Calculated properties

CsZnBiF6 [P312] by PET-MAD-S 1.6 (machine-learned potential) -> isotropic shear modulus μ (Hill approximation) 7.21 GPa, Young's modulus (Voigt–Reuss–Hill average) 20.00 GPa, second-order elastic constant C11 51.60 GPa, second-order elastic constant C12 40.95 GPa, second-order elastic constant C13 18.37 GPa, second-order elastic constant C33 29.73 GPa
CdHgBi2As2 [Pm] by PET-OMat-S (machine-learned potential) (remark: without LO-TO splitting) -> highest optical phonon frequency at Γ 160 cm-1
SrCuBiF [P4/nmm] by DFT-HSE06 -> N(E) within ~0.2 eV of EF 0.187 states/eV per atom
tetragonal Ni2RhAl intermetallic [P4/mmm], keeping the Pt2RhAl lattice by PBEsol+DMFT -> highest long-lived on-site d-electron moment in the paramagnetic (PM) phase 0.388 μ_B, max. instantaneous d moment 1.183 μ_B, quasiparticle mass enhancement factor m*/mb 2.258
RbPtO6Br [P312] by DFT (LDA) -> calculated band gap 1.2 eV
tetragonal RbNa2OCl [P4/mbm] by DFT-HSE06 -> volume 23 A^3/atom
monoclinic hafnium tantalum vanadium silicide HfTaVSi6 [P2] by DFT-PBEsol -> frequency of the lowest Γ-point optical mode (negative values denote imaginary frequencies) 102.0 cm-1, e-ph coupling constant 0.229, electron mean free path at room temperature 14.20 nm
monoclinic tantalum molybdenum tungsten boride Ta3Mo2WB6 [C2] by PBEsol+DMFT -> highest long-lived on-site d-electron moment in the paramagnetic (PM) phase 0.047 μ_B, max. instantaneous d moment 1.706 μ_B, quasiparticle mass enhancement factor m*/mb 1.031
monoclinic Sb2O3 [P2_1/c], -3.6% isotropic strain within the (010) plane by DD-RSH-CAM -> calculated smallest valence-to-conduction band gap at the same k-point 4.037 eV; vs measured: Sb2O3 (Pccn): optical gap = 3.32 eV (taking the transition as direct, at an unstated temperature, by diffuse reflectance, on a powder)
MoNi2Al [P4/mmm] by SCAN+rVV10 -> volume 12 A^3/atom
orthorhombic magnesium antimonide MgSb2 [Immm] by DFT (LDA) -> N(E) within ~0.2 eV of EF 0.389 states/eV per atom
L12 TaRh3 [Pm-3m], -1.2% [001] uniaxial strain by DFT-PBEsol -> N(E) within ~0.2 eV of EF 0.516 states/eV per atom, average band velocity magnitude at EF 5.403 10⁵ m/s, strain energy per atom 2.230 meV atom⁻¹, applied uniaxial stress (σ > 0 for tension) -4.155 GPa
zinc-blende SiGe [F-43m], +0.75% [110] uniaxial strain by DFT-PBEsol -> frequency of the lowest Γ-point optical mode (negative values denote imaginary frequencies) 402.8 cm-1, direction-averaged lattice contribution to the thermal conductivity at room temperature 109.4 W/(m·K), average lattice thermal conductivity of the isotopically pure crystal at room temperature 151.4 W/(m·K)
tetragonal CaGa2SiN4 [I-42m], 3 GPa by r2SCAN+D3(BJ) -> ε(0) 11
CdHg2S3 [Imm2] by DFT-r2SCAN (remark: doubtful: two programs disagree under PBEsol) -> direction-averaged lattice contribution to the thermal conductivity at room temperature 0.913 W/(m·K), average lattice thermal conductivity of the isotopically pure crystal at room temperature 0.918 W/(m·K)
orthorhombic Cu2CdGeS2Se2 [Fmm2], -3.6% (001) biaxial strain, out-of-plane dimension fixed by DFT-HSE06 -> calculated band gap 1.5 eV
HgZnSe2 [P-4m2], at 1.5 GPa by PET-MAD-S 1.6+D3(BJ) (machine-learned potential) -> volume 25 A^3/atom
trigonal Sc3Ag2Ir intermetallic [P-3m1] by DFT (LDA) -> longitudinal acoustic velocity (polycrystalline average) 4.589 km s⁻¹, aggregate shear-wave velocity VS 2.136 km s⁻¹, Debye characteristic temperature from elastic data 275.8 K
tetragonal cadmium thallium chloride CdTl2Cl2 [I4/mmm] by DFT (LDA) (remark: doubtful: it includes the strain energy of another functional's geometry) -> ΔEf -0.5 eV/atom
AgRhSnS4 [Imma] by PET-OMAD-S (machine-learned potential) -> frequency of the lowest Γ-point optical mode (negative values denote imaginary frequencies) 67.92 cm-1, direction-averaged lattice contribution to the thermal conductivity at room temperature 3.654 W/(m·K), average lattice thermal conductivity of the isotopically pure crystal at room temperature 3.683 W/(m·K)
aluminum arsenide AlAs, -0.5% isotropic strain within the (111) plane by DD-r2SCANH -> calculated band gap 2.3 eV; vs measured: unstrained AlAs (F-43m): band gap = 2.23 eV
fluorite-type NiSi2 by PBEsol+DMFT -> highest long-lived on-site d-electron moment in the paramagnetic (PM) phase 0.016 μ_B, max. instantaneous d moment 0.971 μ_B, quasiparticle mass enhancement factor m*/mb 1.060
orthorhombic cesium palladium telluride Cs2PdTe2 [Immm] by r2SCAN+D3(BJ)-ATM -> volume 38 A^3/atom
tetragonal PtCu6Zn intermetallic [P4/mmm] by MACE-MPA-0 (machine-learned potential) -> second-order elastic constant C44 76.07 GPa, ν_VRH 0.349, longitudinal acoustic velocity (polycrystalline average) 4.392 km s⁻¹, aggregate shear-wave velocity VS 2.117 km s⁻¹, Debye characteristic temperature from elastic data 303.1 K
InAl3O6 [Cm] by DFT (LDA) -> direction-averaged hole mass mh (harmonic mean) 2.474 m0
BaAlIn2Ge [Imm2] by DFT-r2SCAN -> ΔEf -0.4 eV/atom
rhombohedral Cd2BiSbO6 [R-3] by SevenNet-0 (machine-learned potential) -> ΔEf -1.3 eV/atom
tetragonal AgZr3 intermetallic [I4/mmm], keeping the MgZr3 lattice by DFT-r2SCAN (remark: without LO-TO splitting) -> highest optical phonon frequency at Γ 171 cm-1
Z-phase NbCrN, -1% [001] uniaxial strain by DFT-r2SCAN -> mean transverse normal strain 0.171 %
LaAgHgGa2 [F222] by DFT-PBEsol -> N(E) within ~0.4 eV of EF 0.406 states/eV per atom, highest Γ-point phonon frequency of the simulation cell 241.9 cm-1
monoclinic LuPd2Ag intermetallic [C2/m] by HSE12s -> calculated band gap 0.0 eV
NaNCO [R3m], at 5 GPa by DFT-r2SCAN -> calculated smallest valence-to-conduction band gap at the same k-point 5.352 eV